CrBiTe2 (chromium bismuth telluride) (space group R-3m), at 4.5 GPa | r²SCAN | cell volume per atom 28 Å³/atom
CrB-type WB, +2.4% biaxial strain in the (001) plane | r2SCAN+SOC | cell volume per atom 11 Å³/atom; vs measured: unstrained WB (I41/amd): volume 10.27 Å³/atom (diffraction)
Ge1 Si1 Ta1 Zr2 (space group Pmc2_1) | PET-MAD-S 1.6 (machine-learned potential) | cell volume per atom 18 Å³/atom
intermetallic TaAg (space group Pm-3m) | OFR2 | cell volume per atom 17 Å³/atom
Hf2 S5 Te1 W1 (space group P3m1) | r2SCAN+rVV10 | cell volume per atom 22 Å³/atom
intermetallic Hf4Pd5In (space group P4/mmm) | GGA-PBEsol | cell volume per atom 18 Å³/atom
TaNb5Mo6 (space group Immm), -1.5% biaxial strain in the (100) plane | SevenNet-0 (machine-learned potential) | cell volume per atom 17 Å³/atom
intermetallic ScNiAl2 (space group Cmcm), +2.4% uniaxial strain along [100] | PET-OMAD-S (machine-learned potential) | cell volume per atom 16 Å³/atom
Cu4 P3 S4 (space group P-1) | MACE-MPA-0 (machine-learned potential) | cell volume per atom 19 Å³/atom
CaCO3 (space group R32) | r²SCAN | cell volume per atom 13 Å³/atom; vs measured: CaCO3 (R-3c): volume 12.14 Å³/atom (diffraction)
intermetallic Ag8Li (space group P-3m1) | GGA-PBEsol | cell volume per atom 16 Å³/atom
C14H10Sb4 (space group P-1) | r2SCAN+D3(BJ) (remark: doubtful: the k-mesh, or the interpolation on it, may be too coarse) | cell volume per atom 13 Å³/atom